Calculated properties

Formula, Symmetry, Case, Functional, Volume [Å³ per atom], experimental value
Pd2I5Br, "C2, #5", -, r²SCAN+rVV10, 32, -
monoclinic NiP2, C2/c, -, r2SCAN meta-GGA, 15, volume 14.50 Å³/atom (diffraction)
WCoN2, "P6_3/mmc, #194", -, r2SCAN meta-GGA, 10, -
FeNi2Li3O6, "C2/m, #12", -, r2SCAN meta-GGA, 9, -
SnSr2, "Fm-3m, #225", -, DFT (PBE), 43, SnSr2 (Pnma): volume 37.95 Å³/atom (diffraction)
FeMnNaO4, "Cmc2_1, #36", -, r²SCAN+U, 10, -
Pb3Tl4Pd, "I4/m, #87", -, r2SCAN meta-GGA, 29, -
PtMgGe, "Pnma, #62", NSP calculation, r2SCAN meta-GGA, 17, -
TlHgInTe4, I-4, -, r²SCAN+rVV10, 35, -
ZrAg2Cl6, "P-31c, #163", -, r²SCAN+rVV10, 24, -
Rb2SbBrCl4, "C2, #5", -, r²SCAN+rVV10, 34, -
AsF5, "I4/m, #87", -, r²SCAN+rVV10, 12, AsF5 (P63/mmc): volume 15.42 Å³/atom (diffraction)